DFT results

| Compound | Symmetry | System | Method | Average volume per atom [Å3/atom] | measured |
|---|---|---|---|---|---|
| KGe3P3 | Pmc21 | +1.2% biaxial strain in the (001) plane | PET-MAD-S 1.6+D3(BJ) (machine-learned potential) | 25 | - |
| Mg₃ZnO₄ | Cmmm | - | SevenNet-l3i5 (machine-learned potential) | 10 | - |
| MgZnO₂ | P-6m2 | - | PBEsol+D3(BJ) | 11 | - |
| NdCo₉Ga₄ | I4/mcm | - | DFT (PBE) | 13 | - |
| moissanite-6H (SiC) | - | - | DFT (PBEsol) | 10 | volume = 10.36 Å³/atom (6-layer polytype, diffraction) |
| Ge₂C₃ | R3m | biaxially strained by -0.75% in the (0001) plane | rev-vdW-DF2 | 11 | - |
| SbVSe4 | P-6m2 | +1% biaxial strain in the (0001) plane | PBE+D3(BJ) | 23 | - |
| Ti₂HfO₅ | Cm | biaxially strained by +1.2% in the (001) plane | MACE-MPA-0 (machine-learned potential) | 12 | - |
| antifluorite Rb₂Se | Fm-3m | at p = 4 GPa | DFT (PBEsol) | 35 | Rb2Se (Fm-3m) at ambient pressure: volume = 42.97 Å³/atom (diffraction) |
| GaVO4 | Cmmm | at 5 GPa | SevenNet-l3i5 (machine-learned potential) | 10 | - |
| Ge₂Si | C2/m | at p = 4 GPa | PET-OMat-S (machine-learned potential) | 21 | - |
| Na₃Li₃Bi₂ | P3m1 | - | SevenNet-0 (machine-learned potential) | 26 | - |
| SnGe₂SiO₈ | Pmmm | biaxially strained by -1.5% in the (001) plane | DFT (PBE) | 10 | - |
| MoP | P-6m2 | +1.2% biaxial strain in the (0001) plane | DFT (PBE) | 15 | unstrained MoP (P-6m2): volume = 14.35 Å³/atom (diffraction) |
| LaLuO₃ | P3m1 | - | SevenNet-0 (machine-learned potential) | 15 | - |
| ZnSnO₂ | P4mm | - | MACE-MPA-0+D3(BJ) (machine-learned potential) | 17 | - |
| KLaRu₂O₆ | Amm2 | biaxially strained by +4.5% in the (001) plane | DFT (PBEsol) | 13 | - |
| W₃MoS₈ | P-6m2 | - | GFN1-xTB (tight binding) | 17 | - |
| InAlN₂ | R3m | - | MS2 | 13 | - |
| Ba2ZrSnO6 | P4/mmm | +3% biaxial strain in the (100) plane | rigid-ion Morse (force field) | 15 | - |
| ZrSi₂O₆ | C222 | at p = 1.5 GPa | DFT (PBEsol) | 17 | - |
| Ga₂SeS | P-6m2 | - | rev-vdW-DF2 | 23 | - |
| PtPdNi₂Ge₄ | Pm | biaxially strained by +2% in the (001) plane | SevenNet-l3i5 (machine-learned potential) | 15 | - |
| PbTe | Fm-3m | at p = 4 GPa | DFT (r2SCAN) | 32 | PbTe (Fm-3m) at ambient pressure: volume = 33.73 Å³/atom (diffraction) |
| ScBiAl₂O₆ | R3 | - | SevenNet-l3i5 (machine-learned potential) | 11 | - |
| Fe2B2Si | Cmcm | - | DFT (PBE) | 9 | - |
| In₄O₄SeS | P-6m2 | biaxially strained by -1% in the (0001) plane | AM05 | 15 | - |
| Sr₂RuSnO₆ | I4/m | under uniaxial strain of +0.8% in the [001] direction | SevenNet-0 (machine-learned potential) | 13 | - |
| kappa-Co3AlC | Pm-3m | - | PET-MAD-S 1.6 (machine-learned potential) | 10 | - |
| sederholmite (NiSe) | - | - | LAK | 16 | volume = 15.55 Å³/atom (diffraction) |
| SrPbZr₂O₆ | Pmm2 | - | r²SCAN+rVV10 | 14 | - |
| MoO₃-II | P2₁/m | - | DFT-LDA | 12 | MoO3 (Pnma): volume = 12.68 Å³/atom (diffraction) |